With r2SCAN, we obtain for tetragonal Ga4CuAg [No. 123] a lattice constant a of 4.068 Å, a density of 7.130 g/cm³ and a mean distance to the nearest neighbour of 2.514 Å. With SG4, we obtain for tetragonal ordered Mg0.75Cd0.25Te [No. 115] a lowest optical phonon at the zone centre (negative if imaginary) of 35.59 cm⁻¹. Calculations on monoclinic ordered Zn0.5Cd0.5SnPAs [No. 5] with rev-vdW-DF2 (remark: doubtful: it includes the strain energy of another functional's geometry) yield a formation energy of -0.11 eV per atom. With PET-OMat-S (machine-learned potential), we obtain for orthorhombic InZn2NO2 [No. 36] a volume of 13.6 Å³ per atom. Calculations on D022 Pt3Ta [No. 139] with LDA (VWN) yield a calculated band gap of 0.00 eV. With MACE-MPA-0 (machine-learned potential), we obtain for orthorhombic Sn2Cu5Ag [No. 38] (remark: without LO-TO splitting) a highest zone-center phonon of 180 cm⁻¹. Calculations on rhombohedral ordered AgSn0.5Ge0.5Br3 [No. 146] (uniaxial strain ε = -4.5% along [0001]) with r2SCAN yield a lowest optical phonon at the zone centre (negative if imaginary) of 28.03 cm⁻¹. Calculations on chalcopyrite TlAgSe2 [No. 122] with AM05 yield a volume of 29.6 Å³ per atom. In the lab, TlAgSe2 (P-31m) shows a volume of 28.01 Å³/atom (diffraction). Calculations on tetragonal ordered Hf0.5Zr0.5RuBi [No. 115] with PBEsol yield an elastic constant C33 of 211.1 GPa, an elastic constant C44 of 29.36 GPa, a Poisson's ratio (Hill average) of 0.375, a longitudinal speed of sound in a polycrystal of 4.062 km/s, a transverse speed of sound in a polycrystal of 1.818 km/s and an elastic Debye temperature of 219.4 K. Calculations on tetragonal InAgGeSe4 [No. 82] (uniaxial strain ε = +1.5% along [001]) with HSE06 yield a calculated smallest direct gap of 1.886 eV, an energy relative to the unstrained cell of 0.519 meV/atom and a uniaxial stress, positive in tension of 0.421 GPa. Calculations on rhombohedral BiMgCaCl [No. 166] with DD-r2SCANH+SOC yield a calculated smallest direct gap of 1.996 eV. With rVV10, we obtain for Pb2CdI6 [P-31m] (-2.25% biaxial strain in the (0001) plane) a calculated smallest direct gap of 2.306 eV.